DFT results

1. defect chalcopyrite CdGa2Se4 in I-4: HSE06@PBE calculated smallest direct gap 2.263 eV; vs measured: smallest direct gap 2.43 eV (optical absorption)
2. diamond (C): HSEsol calculated smallest direct gap 6.982 eV; vs measured: smallest direct gap 7.3 eV (diamond)
3. Y₂PdInSi₄ in P4/mmm, tetragonal: GGA-PBEsol density 5.869 g/cm³, mean distance to the nearest neighbour 2.876 Å, lattice constant a 4.279 Å, lattice constant c 7.903 Å, mean distance from the Si site to its 12 nearest neighbours 2.951 Å
4. SnPb3S4 in Pm-3m: DFT-LDA energy of formation -0.57 eV/atom
5. WMoSe₄ in P6̄m2, hexagonal: GGA-PBE (remark: doubtful: it includes the strain energy of another functional's geometry) energy of formation -0.60 eV/atom
6. 2H-SnS₂, +1% strain along the [11̄00] axis, no transverse cell relaxation: r2SCAN+D3(BJ) energy relative to the unstrained cell 0.904 meV/atom, uniaxial stress, positive in tension 1.341 GPa
7. In₃Al₃P₅As in Pmm2, orthorhombic: GGA-PBE volume 23.9 Å³/atom
8. TaZn₂ in Fd3̄m, cubic: revPBE density of states within about 0.2 eV of the Fermi level 0.431 states/eV per atom
9. TaNO in C2/m: r²SCAN lattice constant a 13.09 Å, lattice constant b 3.864 Å, lattice constant c 6.731 Å, density 8.639 g/cm³, mean distance to the nearest neighbour 1.947 Å, β of the conventional cell 107.7 °; vs measured: a = 12.931, b = 3.874, c = 6.698 Å (powder X-ray diffraction, on the paper's own axes)
10. GeSi2O6 in C2, +3.6% biaxial strain in the (010) plane: HSE calculated smallest direct gap 6.255 eV
11. CuAu-ordered Ga2PAs in P-4m2: HSE calculated band gap 1.50 eV; vs measured: GaP0.5As0.5 (alloy, F-43m): band gap 2.05 eV
12. Pb₂FeNbO₆ in Pmm2, orthorhombic: GGA-PBE density 7.444 g/cm³, mean distance to the nearest neighbour 1.994 Å, lattice constant a 3.864 Å, lattice constant b 7.843 Å, lattice constant c 4.852 Å, mean distance from the Pb site to its 12 nearest neighbours 2.966 Å; vs measured: PbNb0.5Fe0.5O3 (alloy, rhombohedral perovskite, R3m): density 8.47 g/cm³ (ceramic, 298 K, X-ray density, X-ray diffraction)
13. Sc₂O₃ in C2/m, monoclinic: MACE-MPA-0 (machine-learned potential) volume 12.4 Å³/atom; vs measured: Sc2O3 (Ia-3): volume 11.89 Å³/atom (296 K, diffraction)
14. NbWCrN₃ in P3m1, trigonal: DFT-LDA (remark: not the ground state; doubtful: it includes the strain energy of another functional's geometry) energy of formation -0.95 eV/atom
15. cubic Laves phase ScAl₂: GGA-PBEsol volume 17.8 Å³/atom
16. SrPbCd₄O₆ in Cmmm, orthorhombic, lattice fixed to that of SrPbMn₄O₆: GGA-PBE density of states within about 0.4 eV of the Fermi level 0.295 states/eV per atom